Simulation summary

[DFT (PBEsol)] H2KO3PS (Cm): static relative permittivity = 6.9
[r²SCAN+D4] Cl4Cs2O2U (C2/m), +0.75% biaxial strain in the (001) plane: static relative permittivity = 5.9
[DFT (PBEsol)] AgBiBr6Cs2 (Fm-3m): static relative permittivity = 15.0
[DFT (PBEsol)] Ca2O7Ta2 (P21): static relative permittivity = 31.1 [measured: Ca2O7Ta2 (monoclinic weberite polytype): static permittivity = 22.6 (ceramic, microwave frequency, corrected for porosity)]
[DFT (PBEsol)] InAl11O17 (P63/mmc): static relative permittivity = 14.6
[DFT (PBEsol)] SeTeZn2 (P-4m2) (remark: doubtful): static relative permittivity = 11.3
[DFT (r2SCAN)] HfOS (P213), -1.5% uniaxial strain along [001]: static relative permittivity = 15.3
[DFT (r2SCAN)] InGa3Al2N6 (C222): static relative permittivity = 9.7
[DFT (PBEsol)] anatase-type O2Sn: static relative permittivity = 9.6 [measured: O2Sn (cassiterite, P42/mnm): static permittivity = 14 (natural mineral grains)]
[DFT (PBEsol)] Cd4MgSe5 (I-4) (remark: doubtful): static relative permittivity = 10.2
[DFT (PBEsol)] sinoite (N2OSi2): static relative permittivity = 6.2 [measured: static permittivity = 6.17 (dielectric measurement at 1 MHz)]
[DFT (PBEsol)] I5In4Na (R-3m) (remark: doubtful): static relative permittivity = 19.3
[DFT (PBEsol)] rutile GeO2, +1% uniaxial strain along [100], other dimensions held: static relative permittivity = 14.4 [measured: unstrained GeO2 (P42/mnm): static permittivity = 14.5 (single crystal, in the basal plane, infrared reflectance)]
[DFT (PBEsol)] AlAu2InTi2 (P-4m2) (remark: doubtful): static relative permittivity = 30.7
[DFT (PBEsol)] AgBa2F2LiTe2 (P-4m2): static relative permittivity = 12.4
[DFT (r2SCAN)] Na4O5U (I4/m), +2.25% uniaxial strain along [001]: static relative permittivity = 11.7